DFT results

With revPBE, we obtain for Nb1 Ni2 Sn1 (space group #225) a longitudinal speed of sound of 4.82 km/s, a transverse speed of sound of 1.96 km/s and a Debye temperature of 254 K. Measurements on Nb1 Ni2 Sn1 (Fm-3m) find a Debye temperature of 208 K (Heusler).

Calculations on hexagonal lanthanum(III) bromide (space group #176) with AM05 yield a volume of 31.0 Å³/atom. Experiment gives LaBr3 (P63/m) a volume of 30.98 Å³/atom (diffraction).

Calculations on paraelectric CDP with optB86b-vdW yield an isotropic shear modulus of 11.6 GPa, an isotropic Young's modulus of 30.3 GPa, an isotropic Poisson's ratio of 0.302, an elastic constant C11 of 86.5 GPa, an elastic constant C12 of 14.6 GPa and an elastic constant C13 of 10.8 GPa.

Calculations on S4 Ta1 Tl3 (space group #217) with PBE+D3 yield a lattice constant a of 7.664 Å. When S4 Ta1 Tl3 (I-43m) is measured, a = 7.67 Å (diffraction).

Calculations on B4C (tetraboron carbide) (space group #8) with HSE06 yield a computed band gap of 3.81 eV. Experiment gives B4C (R-3m) a band gap of 2.09 eV (boron carbide, exact stoichiometry not stated; later revised value).

With RPBE, we obtain for Sn2P2Se6 (tin hexaselenohypodiphosphate) (space group #14) (remark: it relaxed far from the starting structure) a volume of 46.4 Å³/atom. In experiments on it, the volume is 25.25 Å³/atom (diffraction).

With LAK, we obtain for cubic lutetium dihydride a volume of 10.7 Å³/atom. When it is measured, the volume is 10.62 Å³/atom (diffraction).

Calculations on alpha-lithium iridate with HSE06 yield a formation energy of -1.42 eV/atom.

Calculations on CsLiSO4 (caesium lithium sulphate) (space group #62) with MS2 yield a lattice constant a of 8.731 Å, a lattice constant b of 5.446 Å and a lattice constant c of 9.549 Å. In experiments on it, a = 8.809, b = 5.449, c = 9.444 Å (diffraction, on the paper's own axes).

With PBE+D3, we obtain for rock-salt thulium monoarsenide (space group #225) a lattice constant a of 5.669 Å. In the lab, it shows a = 5.711 Å (NaCl type).

With LDA, we obtain for stephanite (Ag5SbS4) (remark: it relaxed far from the starting structure) a volume of 18.9 Å³/atom. When it is measured, the volume is 21.06 Å³/atom (diffraction).

With LAK, we obtain for B1 silver(I) bromide a longitudinal speed of sound of 3.06 km/s, a transverse speed of sound of 1.31 km/s and a Debye temperature of 148 K. In experiments on AgBr (Fm-3m), the longitudinal speed of sound is 2.9 km/s and the Debye temperature is 144 K (298 K, calorimetric, room temperature fit).

Calculations on rutile osmium(IV) oxide with PBE0 (remark: in its own antiferromagnetic order) yield a magnetic moment of 0.00 μB/atom.

With BLYP, we obtain for orthorhombic BaI2 (space group Pnma) a formation energy of -1.87 eV/atom. As measured, it has a formation enthalpy of -144 kcal/mol, or -2.081 eV/atom (PbCl2 type, 298 K).

With PBE+D3, we obtain for Fe2As (diiron arsenide) (space group #129) a volume of 12.3 Å³/atom. Experiment gives it a volume of 13.10 Å³/atom (diffraction).

Calculations on tetragonal dimanganese boride (space group #140) with PBE0 yield a formation energy of 0.17 eV/atom. As measured, Mn2B (I4/mcm) has a formation enthalpy of -91.6 kJ/mol (tetragonal, 298 K).

Calculations on tetragonal trizinc diphosphide with optB86b-vdW yield a formation energy of -0.18 eV/atom. In the lab, it shows a formation enthalpy of -159 kJ/mol (298 K, relative to white phosphorus).

With revTPSS, we obtain for monoclinic dibarium titanate a lattice constant a of 6.134 Å, a lattice constant b of 7.681 Å, a lattice constant c of 11.865 Å and a cell angle β of 117.32 degrees.

With MS2, we obtain for hcp osmium an isotropic shear modulus of 292 GPa, an isotropic Young's modulus of 719 GPa, an isotropic Poisson's ratio of 0.233, an elastic constant C11 of 820 GPa, an elastic constant C12 of 251 GPa and an elastic constant C13 of 244 GPa. When it is measured, the shear modulus is 275.2 GPa (single crystal, Hill average of measured single-crystal constants), the Young's modulus is 675.2 GPa (single crystal, Hill average of measured single-crystal constants), the Poisson's ratio is 0.25 (hexagonal, 293 K), the C11 is 749.5 GPa (single crystal, 300 K), the C12 is 229.9 GPa (single crystal, 300 K) and the C13 is 217.8 GPa (single crystal, 300 K).

Calculations on hcp holmium (space group #194) with RPBE (remark: 4f moments left out) yield a magnetic moment of 0.00 μB/atom. In experiments on it, the saturation moment per atom is 10.34 μB (extrapolated to 0 K).

Calculations on NaCrSi2O6 (space group C2/c) with LDA yield an isotropic shear modulus of 73.9 GPa, an isotropic Young's modulus of 186 GPa, an isotropic Poisson's ratio of 0.261, an elastic constant C11 of 235 GPa, an elastic constant C12 of 99.0 GPa and an elastic constant C13 of 67.3 GPa.

Calculations on LaB6 (lanthanum hexaboride) (space group #221) with r2SCANh yield a formation energy of -0.63 eV/atom. Measurements on it find a formation enthalpy of -400 kJ/mol (cubic hexaboride).

With rev-vdW-DF2, we obtain for LaCuOS (lanthanum copper oxysulfide) (space group #129) a lattice constant a of 3.975 Å and a lattice constant c of 8.450 Å. Experimentally, it has a = 3.999, c = 8.53 Å (X-ray diffraction).

Calculations on Ca1 Mn2 O4 (space group #57) with PBE (remark: in its own antiferromagnetic order) yield a magnetic moment of 0.00 μB/atom.

Calculations on copper metaborate CuB2O4 with HSEsol yield a lattice constant a of 11.404 Å and a lattice constant c of 5.583 Å. Experimentally, it has a = 11.484, c = 5.62 Å (diffraction).

With r2SCANh, we obtain for Ca1 O5 Si1 Sn1 (space group #15) a volume of 12.2 Å³/atom. As measured, it has a volume of 12.17 Å³/atom (diffraction).

With PBE+D3, we obtain for α-lithia a bulk modulus of 90 GPa. Measurements on it find a bulk modulus of 82 GPa (300 K, from elastic constants by inelastic neutron scattering).

With PBE, we obtain for rhombohedral caesium germanium chloride a formation energy of -1.39 eV/atom.

With vdW-DF3-opt2, we obtain for VOCl (vanadium(III) oxide chloride) (space group #59) a formation energy of -2.00 eV/atom. In experiments on VOCl (Pmmn), the formation enthalpy is -138.4 kcal/mol (298 K).

With B3LYP, we obtain for skutterudite EuOs4Sb12 a Debye temperature of 282 K. Measurements on it find a Debye temperature of 304 K (filled skutterudite, single crystal, calorimetric, fitted together with an Einstein mode).

With DD-r2SCANH with spin-orbit coupling, we obtain for SrMg3SiN4 (space group I41/a) (on the r2SCAN structure) a computed least direct gap of 4.95 eV.

With r2SCAN, corrected for spin-orbit coupling, we obtain for beta-AgI (space group P63mc) a computed least direct gap of 1.64 eV. In the lab, it shows a band gap of 2.8 eV.